Simulation summary

## MoN2Ru3 in P3m1, no. 156
DFT (r2SCAN) results
N(E) within ~0.2 eV of E_F: 0.732 states/eV per atom

## MgHf2Ni4Al in P-3m1, +1% biaxial strain in the (10-10) plane
M06-SX results
N(E) within ~0.2 eV of E_F: 0.367 states/eV per atom

## purple plague (AuAl2) in Fm-3m, no. 225, -1% biaxial strain in the (111) plane
SCAN results
N(E) within ~0.2 eV of E_F: 0.289 states/eV per atom
⟨v_F⟩: 11.20 10⁵ m/s
strain-induced change in total energy: 2.619 meV atom⁻¹
average in-plane stress (tensile positive): -2.237 GPa

## AgAl4Ni3 in P-4m2, no. 115, +0.8% uniaxial strain along [001]
optB88-vdW results
N(E) within ~0.2 eV of E_F: 0.336 states/eV per atom

## Co4CuPd in P-6, no. 174, +0.8% uniaxial strain along [11-20]
TM results
N(E) within ~0.2 eV of E_F: 0.843 states/eV per atom
spin polarization around the Fermi energy: -66.70 %
largest single-site spin moment (m_max): 1.823 μ_B

## Au2C3Ga2 in R3m, no. 160, on the lattice of Au2Al2C3
AM05 results
N(E) within ~0.2 eV of E_F: 0.329 states/eV per atom

## Pb3Si3Sn2 in Amm2, no. 38, -1.5% biaxial strain in the (001) plane
DFT-PBEsol results
remark: doubtful: the k-mesh, or the interpolation on it, may be too coarse
N(E) within ~0.2 eV of E_F: 0.152 states/eV per atom

## AgBiZn in C2/m, no. 12, -1.2% biaxial strain in the (010) plane
DFT (LDA) results
N(E) within ~0.2 eV of E_F: 0.264 states/eV per atom

## Ti4Mo3 in Cm, -2% biaxial strain in the (010) plane
DFT (r2SCAN) results
N(E) within ~0.2 eV of E_F: 1.091 states/eV per atom
strain-induced change in total energy: 11.51 meV atom⁻¹
average in-plane stress (tensile positive): -5.801 GPa

## L12 Pd3Ti in Pm-3m, no. 221, -1.2% biaxial strain in the (111) plane
DFT (LDA) results
remark: doubtful: the average over energy may be far from the value at the Fermi level itself, and can even change the other way
N(E) within ~0.2 eV of E_F: 0.508 states/eV per atom
⟨v_F⟩: 2.224 10⁵ m/s

## IrPbTe4 in P2/m
hybrid DFT (HSE06) results
N(E) within ~0.2 eV of E_F: 0.332 states/eV per atom

## Li2ScRuO6 in Fm-3m
MS0 results
N(E) within ~0.2 eV of E_F: 0.328 states/eV per atom

## Au3BaCu2 in P6/mmm, no. 191, on the lattice of BaPt3Cu2
HSEsol results
N(E) within ~0.2 eV of E_F: 0.282 states/eV per atom
Voigt–Reuss–Hill shear modulus: 52.25 GPa
VRH Young's modulus: 141.1 GPa
elastic stiffness constant C11: 231.2 GPa
elastic stiffness constant C12: 122.0 GPa
elastic stiffness constant C13: 118.9 GPa

## ZrPdCuIn in F-43m
hybrid DFT (HSE06) results
N(E) within ~0.2 eV of E_F: 0.264 states/eV per atom
⟨v_F⟩: 5.963 10⁵ m/s

## NbSn in I4/mmm, no. 139
DFT (LDA) results
N(E) within ~0.2 eV of E_F: 0.760 states/eV per atom
⟨v_F⟩: 3.474 10⁵ m/s

## ordered Sn0.6Si0.4 in R-3m, no. 166, +2% biaxial strain in the (0001) plane, other dimensions held
SCAN results
N(E) within ~0.2 eV of E_F: 0.035 states/eV per atom

## C4SiTa2Ti in P3m1, no. 156
DFT (LDA) results
N(E) within ~0.2 eV of E_F: 0.471 states/eV per atom

## O5Ti4 in I4/m, no. 87, -1% biaxial strain in the (001) plane
GFN1-xTB (tight binding) results
N(E) within ~0.2 eV of E_F: 2.202 states/eV per atom
strain-induced change in total energy: 0.480 meV atom⁻¹
average in-plane stress (tensile positive): -1.282 GPa

## Ir2NiCu2Al5 in Cm, +3% biaxial strain in the (010) plane
hybrid DFT (HSE06) results
N(E) within ~0.2 eV of E_F: 0.285 states/eV per atom

## CoRu8 in I4/mmm, on the lattice of CoNi8
DFT (r2SCAN) results
N(E) within ~0.2 eV of E_F: 0.764 states/eV per atom

## Mn2AlB2 MAB phase in Cmmm, +2.4% biaxial strain in the (001) plane
r2SCAN+rVV10 results
N(E) within ~0.2 eV of E_F: 0.368 states/eV per atom
spin polarization around the Fermi energy: 32.86 %
largest single-site spin moment (m_max): 0.617 μ_B
expt.: unstrained Mn2AlB2 (Cmmm): ordered moment = 0.71 μB (for Mn, at 1.6 K, by neutron diffraction)

## CoPt2Pd2 in I4/mmm, at 15 GPa
v2-sregTM results
N(E) within ~0.2 eV of E_F: 1.160 states/eV per atom
spin polarization around the Fermi energy: -18.77 %
largest single-site spin moment (m_max): 1.983 μ_B

## Ca2WInO6 in Fm-3m
LAK results
remark: doubtful: the average over energy may be far from the value at the Fermi level itself, and can even change the other way
N(E) within ~0.2 eV of E_F: 0.732 states/eV per atom

## LaMnP2 in R-3m, no. 166
SCAN+rVV10 results
N(E) within ~0.2 eV of E_F: 0.615 states/eV per atom
⟨v_F⟩: 4.668 10⁵ m/s
spin polarization around the Fermi energy: 56.73 %
largest single-site spin moment (m_max): 3.784 μ_B

## In2Ta in P6222, no. 180, on the lattice of TaSn2
r2SCAN+SOC results
N(E) within ~0.2 eV of E_F: 0.643 states/eV per atom

## VNb2WSi4 in Pmmm, at 12 GPa
DFT-PBEsol results
N(E) within ~0.2 eV of E_F: 0.576 states/eV per atom

## Ru3V in Pm-3m, no. 221
DFT-PBEsol results
N(E) within ~0.2 eV of E_F: 1.165 states/eV per atom
⟨v_F⟩: 4.444 10⁵ m/s
Voigt–Reuss–Hill shear modulus: 152.3 GPa
VRH Young's modulus: 391.9 GPa
elastic stiffness constant C11: 441.3 GPa
elastic stiffness constant C12: 239.0 GPa

## BaBiSr in I4/mmm, no. 139, on the lattice of SrBaSb
LAK results
N(E) within ~0.2 eV of E_F: 0.347 states/eV per atom

## Fe2O4Yb in R-3m, no. 166
SOGGA11 results
remark: 4f moments left out
N(E) within ~0.2 eV of E_F: 0.848 states/eV per atom
spin polarization around the Fermi energy: -44.86 %
largest single-site spin moment (m_max): 3.265 μ_B

## PtTi7 in Fm-3m, no. 225
vdW-DF2 results
remark: doubtful: the average over energy may be far from the value at the Fermi level itself, and can even change the other way
N(E) within ~0.2 eV of E_F: 1.724 states/eV per atom

## HfNb2MoC4 in C2/m, -0.75% uniaxial strain along [001]
hybrid DFT (HSE06) results
N(E) within ~0.2 eV of E_F: 0.310 states/eV per atom

## Au4Ti in I4/m, no. 87, +1.5% uniaxial strain along [110]
hybrid DFT (HSE06) results
N(E) within ~0.2 eV of E_F: 0.304 states/eV per atom
strain-induced change in total energy: 0.885 meV atom⁻¹
uniaxial tensile stress (negative in compression): 1.149 GPa